NiB (nickel monoboride) in No. 62 was studied in r²SCAN, where its E_form equals -0.24 eV/atom. Measurements on NiB (Cmcm) find a formation enthalpy of -46 kJ/mol (quoted from thermochemical reference data).
Sc4AsP2Te in Cmmm was studied in GGA-PBEsol, where its E_form equals -1.42 eV/atom.
Within optPBE-vdW, Hf₂TaIr in No. 123 is found to have an E_form of -0.50 eV/atom.
VW₂CN₂ in No. 5 was studied in r²SCAN, where its E_form equals -0.63 eV/atom.
InGa₂AlSb₄ in No. 38 was studied in r2SCAN+D4 (remark: doubtful: it includes the strain energy of another functional's geometry), where its E_form equals -0.20 eV/atom.
Within vdW-DF2, Hf₃SSe₄Te in No. 156 (remark: doubtful: it includes the strain energy of another functional's geometry) is found to have an E_form of -1.31 eV/atom.
Within rev-vdW-DF2, Ge₂Bi₂Te₅ in No. 160 is found to have an E_form of -0.17 eV/atom. Experimentally, Ge2Bi2Te5 (P-3m1) has a formation enthalpy of -210 kJ/mol (powder, 298 K, EMF of concentration cells).
AgSbSe₂ (silver antimony selenide) in No. 62 was studied in r²SCAN, where its E_form equals -0.22 eV/atom. Experiment gives AgSbSe2 (Fm-3m) a formation enthalpy of -91 kJ/mol, or -0.236 eV/atom (298 K, EMF).
Within HSE, Cd₃Hg₂S₄Te in No. 160 (remark: doubtful: it includes the strain energy of another functional's geometry) is found to have an E_form of -0.50 eV/atom.
VNi2Zn in P4/mmm was studied in r²SCAN, where its E_form equals -0.22 eV/atom.
Ti₂GeSi₃ in No. 129 was studied in HSE (remark: doubtful: it includes the strain energy of another functional's geometry), where its E_form equals -0.30 eV/atom.
Within GGA-PBEsol, LaSF (lanthanum fluorosulfide) in No. 166 is found to have an E_form of -3.04 eV/atom.
Zn₃SSe₂ in No. 71 was studied in PET-OMat-S (machine-learned potential), where its E_form equals -0.43 eV/atom.
LuZrSbO₆ in No. 149 was studied in r2SCAN+D3(BJ), where its E_form equals -2.92 eV/atom.
HfTaN2 in I41/amd was studied in SevenNet-0 (machine-learned potential), where its E_form equals -1.36 eV/atom.
Within GGA-PBEsol, Ti3Au2NiInAl2 in Amm2 is found to have an E_form of -0.47 eV/atom.